DFT results

- BaMgAg (P4/nmm): rVV10 density of states within about 0.4 eV of the Fermi level 0.767 states/eV per atom
- WTaGeSi3 (Amm2): LDA energy of formation -0.37 eV per atom
- V4PdSi5 (P4/mmm): PET-MAD-S 1.6 (machine-learned potential) (remark: without LO-TO splitting) top optical phonon 350 cm⁻¹
- wurtzite MgSe (No. 186): PBEsol on HSE06 bands + SOC hole mobility at 300 K (in the basal plane) 11.93 cm²/(V s), hole mobility at 300 K (along c) 29.50 cm²/(V s), hole mobility at 300 K (along the stress) 11.93 cm²/(V s), hole mobility at 300 K (across the stress, on average) 20.71 cm²/(V s)
- AlNi2Mg (No. 123), on the lattice of MgPt2Al: mBEEF density of states within about 0.2 eV of the Fermi level 0.519 states/eV per atom, mean Fermi velocity 4.521 10⁵ m/s
- Ag2BaSiSe2Te2 (No. 5): rev-vdW-DF2 (remark: doubtful: it includes the strain energy of another functional's geometry) energy of formation -0.62 eV per atom
- AlPS2Te2 (No. 1): PBEsol energy of formation -0.28 eV per atom
- KHTe (P21/m): r²SCAN50+SOC theoretical smallest direct gap 5.484 eV
- CdZnSeTe (I212121), at 8 GPa: LDA volume 24.4 Å³ per atom
- Al2Fe7 (No. 164), at 6 GPa: PBEsol density of states within about 0.2 eV of the Fermi level 0.926 states/eV per atom, spin polarisation near the Fermi level -9.69 %, largest spin moment on one atom 2.233 μB
- SnPt2Ir (No. 123): RPA@r²SCAN energy of formation -0.30 eV per atom
- V2ScYO8 (No. 82): LDA bulk modulus 177 GPa
- PbCd5S6 (R3): HSE06 (remark: without LO-TO splitting) top optical phonon 306 cm⁻¹
- Zn4HfTi3 (No. 123): MACE-MPA-0 (machine-learned potential) volume 16.1 Å³ per atom
- Al4S4BrClI2 (No. 1): HSE06+D3(BJ) theoretical smallest direct gap 2.803 eV, shear modulus (Hill average) 10.08 GPa, Young's modulus (Hill average) 25.12 GPa, Poisson's ratio (Hill average) 0.245
- B2NP (No. 115), +2.4% biaxial strain in the (110) plane, other dimensions held: r2SCAN theoretical band gap 1.40 eV
- PtRu2Sc3 (No. 123): r2SCAN resistivity from phonons at 300 K (in the basal plane) 6.667 μΩ cm, resistivity from phonons at 300 K (along c) 6.370 μΩ cm, electron-phonon coupling constant λ 0.147, electrons' mean free path at 300 K 23.00 nm
- β-cristobalite AlPO4: PBEsol volume 18.0 Å³ per atom [lab value: AlPO4 (P3121): volume = 12.89 Å³/atom (diffraction)]
- Rh2Co3Ni (C2/m): r2SCAN (remark: without LO-TO splitting) top optical phonon 277 cm⁻¹
- Sr5Te4Se (No. 12): r2SCAN theoretical band gap 2.18 eV
- SrLi2SiTe4 (I222): HSE06 energy of formation -0.99 eV per atom
- ZnCdMg2O4 (No. 115): SevenNet-0 (machine-learned potential) (remark: without LO-TO splitting) top optical phonon 568 cm⁻¹
- Zn3CdO4 (No. 160): PBEsol elastic constant C44 21.92 GPa, Poisson's ratio (Hill average) 0.392, longitudinal speed of sound in a polycrystal 5.296 km/s, transverse speed of sound in a polycrystal 2.230 km/s, elastic Debye temperature 321.6 K
- Be2CdRbCsO4 (No. 8): MACE-MPA-0+D3(BJ) (machine-learned potential) (remark: without LO-TO splitting) top optical phonon 817 cm⁻¹